Simulation summary

Compound; Space group; Method; Result; experimental value
rhombohedral Cs3Sm3NpS8; R-3m, no. 166; r²SCAN+rVV10 shifted to the HSE06 gap; "ordinary refractive index at 589 nm 2.23; nc(589 nm) 2.08"; -
monoclinic BaSr4Ir; C2/m, no. 12; r²SCAN; net spin magnetic moment including spin–orbit interaction 0.62 μB per formula unit; -
monoclinic K2GdP2S7; C2, no. 5; r²SCAN+rVV10; net magnetization 0.6 Bohr magnetons per atom; -
Mg6InGa5; Immm; r²SCAN; "average atomic basin volume of magnesium from Bader analysis 6.9 Å³; average atomic basin volume of indium from Bader analysis 33.8 Å³; average atomic basin volume of gallium from Bader analysis 30.9 Å³"; -
Y6C2Te3S; C2/m; r²SCAN; volume per atom 23 Å³/atom; -
C14H28CoN2O12; P-1; HSE; theoretical energy gap 3.2 eV; -
tetragonal lithium calcium silicate (Li2CaSiO4); I-42m, no. 121; r²SCAN; "in-plane (ab) electron effective mass 0.53 mₑ; me*[001] 0.51 mₑ"; -
monoclinic CeIn2PuSe4; P2/m, no. 10; r²SCAN+rVV10 shifted to the HSE06 gap; "theoretical energy difference ΔE (absorption onset minus band gap) 0.02 eV; direct optical absorption onset E_onset at 10 μm⁻¹ 2.84 eV; absorption coefficient at 589 nm from direct transitions 1.4 per μm; limiting efficiency of a 0.5-micrometre-thick solar cell based on the direct absorption spectrum 19.0 %"; -
Cs5AcO4; C2/m; r²SCAN+rVV10; "O 2p orbital occupancy per atom 5.2; VBM-referenced center of mass of the occupied O 2p partial DOS -0.83 eV"; -
orthorhombic Sr3Au9Ge2; Pnnm, no. 58; r²SCAN; "average net Bader charge per Sr atom 1.46 e; average net Bader charge per Au atom -0.53 e; average net Bader charge per Ge atom 0.20 e"; -
delafossite CuGaO2; R-3m; r²SCAN; bulk elastic modulus 175 GPa; bulk modulus 202 GPa (delafossite, powder)
trigonal TlMn3S6; P-3m1, no. 164; r²SCAN+rVV10; "Im ε_inter at ħω = 3 eV 11; Im ε_inter at ħω = 5 eV 6.3"; -